Computed values

- copper gallium zirconium oxide (Cu8Ga7ZrO16) [P1]: r²SCAN volume 12.0 Å³/atom
- PuTe3 [Cmcm]: r²SCAN+rVV10 exfoliation energy 22.83 meV/Å²
- GaSiO3 [I41/a]: r²SCAN+rVV10 volume 15.1 Å³/atom
- InSiSe3 [P-31m]: r²SCAN energy of the cheapest swap of two unlike atoms 2.52 eV
- Fe4Al3Ge [P4/mmm]: r²SCAN density 6.35 g/cm³, energy above competing phases 127 meV/atom, cohesive energy 4.24 eV/atom, states at Fermi level 0.63 per eV per atom
- KSbO3 [R-3], (0001) surface plane: the study of adsorption in HSE06+D4 (starting from r²SCAN's structures) adsorption energy of OH by HSE06+D4 2.32 eV
- sodium silver fluoride (Na2AgF4) [P2_1/c], (100) surface plane: r²SCAN surface energy 0.43 J/m2
- bismuth magnesium titanium oxide (Bi2MgTiO6) [R3]: r²SCAN density 7.72 g/cm³, energy above competing phases 14 meV/atom, cohesive energy 5.05 eV/atom
- strontium aluminum oxide (SrAl2O4) [C2]: HSE06 computed band gap 5.97 eV; vs expt.: SrAl2O4 (P21): optical gap 6.5 eV (onset of fundamental absorption in VUV spectra)
- strontium dysprosium copper selenide (SrDyCuSe3) [Pnma]: HSE06 (remark: without spin-orbit coupling) complexity factor of the holes in HSE06 2.1, hole mass in HSE06, in the lightest direction 0.63 mₑ, hole mass in HSE06, in the heaviest direction 1.78 mₑ, least vertical distance from the holes' band to the next, near its edge, in HSE06 0.00 eV, assured complexity factor of the holes in HSE06 2.1, assured density-of-states mass of the holes in HSE06 1.33 mₑ
- yttrium sulfide (Y10S19) [P4_2/n]: r²SCAN+rVV10 net magnetic moment 0.00 μB/atom
- ordered Ba0.5Sr0.5ZrO3 [Imm2]: r²SCAN net magnetic moment 0.00 μB/atom